| formula | symmetry | system | theory | remark | ionization potential [eV] | experiment |
|---|---|---|---|---|---|---|
| BaSbO2Cl | Cmcm | (100) surface, 8.7 Å film | EV93 | - | 5.25 | - |
| BAs | - | (110)-oriented film, thickness ≈ 12 Å | PBEsol | - | 5.12 | - |
| VPt2S3Se3 | Cm | two-dimensional (2D) nanosheet, 1-layer | HSE06+D3(BJ) | doubtful: this k-mesh is coarse for a metal | 5.77 | - |
| SrSn2As2 | R-3m | (11-20) surface plane, 8.4 Å slab | PBEsol | - | 3.84 | - |
| ZrSSe | P2/m | two-dimensional (2D) nanosheet, 3-layer slab | vdW-DF3-opt2 | - | 6.04 | - |
| SrSn2Te3 | P-3m1 | (11-20) surface plane, 6.8 Å slab | HSE06 | - | 4.26 | - |
| HfAuN | R-3m | (10-11) surface, 12.1 Å film | r²SCAN | doubtful: the cells may differ in a second way, such as a distortion that only some of them made, so their differences needn't come from the stated change | 4.86 | - |
| ZrS2 | R-3m | two-dimensional (2D) nanosheet, 1-layer | rVV10 | - | 6.60 | ZrS2 (P-3m1): ionisation energy = 6.9 eV (single crystal, (001) face, photoemission threshold) |